Computed values

crystal  symmetry  system  functional  remark  result  experiment
hexagonal BiNiY  P63/mmc  -  DFT (LDA)  -  cell volume per atom 21 Å^3/atom  -
monoclinic AgYO2  P2/m  -  MACE-MPA-0 (machine-learned potential)  without LO-TO splitting  ω_max(Γ) 535 cm^-1  -
monoclinic TiSe2Br2  C2/m  -  PET-OMAD-S+D3(BJ) (machine-learned potential)  -  ΔE_f -1.0 eV per atom  -
orthorhombic SnHfO4  Cmmm  -  DFT-PBEsol  -  calculated lowest direct band-gap energy E_dir 2.291 eV  -
cubic MgCa3O  Pm-3m  -  DFT-r2SCAN  -  density 2.186 g/cc; average nearest-neighbor distance 2.685 Å; cell parameter a 4.959 Å; ⟨d⟩ from the Ca site to its 2 NNs 2.480 Å  -
orthorhombic Ba4SbI4Cl  Immm  -  DFT-r2SCAN  -  density 4.348 g/cc; average nearest-neighbor distance 3.424 Å; cell parameter a 4.983 Å; b 9.144 Å; c-axis lattice parameter 20.35 Å; average distance between I and its 3 nearest neighbours 3.489 Å  -
monoclinic Rb4SeS5  Cm  -  DFT-PBEsol  -  cell volume per atom 29 Å^3/atom  -
tetragonal Ga2Te5  I4/m  -2.4% uniaxial strain along [001]  DFT-HSE06  -  calculated lowest direct band-gap energy E_dir 1.746 eV  Ga2Te5 (I4/m): smallest direct gap 1.36 eV (film, optical absorption corrected for scattering)
tetragonal HfBa2Se4  I4/mmm  -  r²SCAN+SOC  -  ΔE_f -2.0 eV per atom  -
tetragonal ZnPb4S3Se2  I4mm  -  DFT-r2SCAN  -  effective mass of electrons 0.24 m_e  -
trigonal BiMnSbO6  P312  -  HISS  -  frequency of the highest optical mode at Γ in the computed cell 694.5 cm^-1; maximum site-projected spin moment 4.565 μ_B  -
orthorhombic ZrGeO4  Cmmm  -  DFT-HSE06  -  calculated band gap 3.1 eV  -
cubic PdFe4Zr  F-43m  -  r²SCAN+rVV10  -  cell volume per atom 14 Å^3/atom  -
monoclinic Rh2IrTe3S6  C2/m  -  optB86b-vdW  doubtful: it includes the strain energy of another functional's geometry  ΔE_f -0.4 eV per atom  -
WTiPd4  P4/mmm  -  HISS  -  density of states within about 0.2 eV of the Fermi energy 0.595 states/eV per atom  -
orthorhombic In3Cd2NaBa6  Immm  +2% biaxial strain in the (010) plane, other dimensions held  PET-OMAD-S (machine-learned potential)  without LO-TO splitting  ω_max(Γ) 112 cm^-1  -